[PBE+SOC] Ga2AlN3 in P3m1: harmonic average of the effective mass of holes over crystal directions = 0.448 m_0
[GGA-PBE] β-cristobalite silica in I-42d, #122: computed smallest direct gap = 6.638 eV [lab value: SiO2 (P42/mnm): optical gap = 8.75 eV (single crystal, 290 K, optical absorption threshold)]
[r²SCAN] hcp cadmium: density of states N(E) averaged over approximately EF ± 0.2 eV = 0.196 states/eV per atom
[GGA-PBEsol] AgCuSn2 in P-3m1, #164: density of states N(E) averaged over approximately EF ± 0.2 eV = 0.341 states/eV per atom, average electron speed at the Fermi level = 10.65 10⁵ m/s, modulus of rigidity (Hill average) = 29.97 GPa, E_Hill = 80.09 GPa, C11 = 114.9 GPa, C12 = 72.25 GPa